In the lab, unstrained CoMnNiSn (F-43m) shows a saturation moment per atom of 1.2 μB (5 K, magnetisation isotherm to 50 kOe). Calculations on quaternary Heusler CoMnNiSn (+1% biaxial strain parallel to (001)) with hybrid DFT (HSE06) yield a net magnetization of 1.5 Bohr magnetons per atom.
Calculations on Sr2Fe2OS2Cl2 (I4/mmm) (+2% uniaxial strain along [001]) with hybrid DFT (HSE06) yield an average volume per atom of 20 Å³/atom.
With WC, we obtain for Mg₃N₄SnSr (Cm) (+2.25% biaxial strain parallel to (001)) a theoretical bandgap of 1.0 eV.
Calculations on TiPtRu2 (P4/mmm) with SOGGA yield a ΘD (elastic) of 465.0 K.
Calculations on Fe₅Hf (P2/m) with DFT (PBEsol) (remark: doubtful: it relaxed to a cell whose proportions differ from the given one's by over 8%) yield a net magnetization of 1.6 Bohr magnetons per atom.
Calculations on LiIBr2 (P63/mmc) with MACE-MPA-0 (machine-learned potential) yield a B0 of 23 GPa.
With hybrid DFT (HSE06), we obtain for Cu₂HgSeSiTe₃ (Cm) (uniaxial strain ∥ [100]: -1.2%) a theoretical min. direct gap of 0.862 eV, an E_strained − E_unstrained of 0.875 meV atom⁻¹ and an axial stress under uniaxial loading (tensile positive) of -0.751 GPa.
With DFT (PBEsol), we obtain for BiCa₃H₃Sb₂Zn₃ (R3) an ε∞ (isotropic average) of 13.41 and a mean long-wavelength refractive index of 3.663.
Calculations on Bi₂MgTe₄ (R3̄m) with optB86b-vdW yield a hole conductivity effective mass (directional harmonic mean) of 0.203 m0.
With r²SCAN+rVV10, we obtain for F₄MoN₂ (P1̄) (uniaxial strain ∥ [100]: -0.8%) an average volume per atom of 16 Å³/atom.
With PET-OMat-S (machine-learned potential), we obtain for As₂Be₂BiGe₂P (C2) a B0 of 62 GPa.
With hybrid DFT (HSE06), we obtain for WFeCoSi (F-43m) (on the lattice of NbFeCoSi) an electronic density of states near the Fermi level (within about 0.2 eV) of 0.315 states/eV per atom, a degree of spin polarisation around EF of 82.66 % and a largest on-site spin moment of 1.892 Bohr magnetons.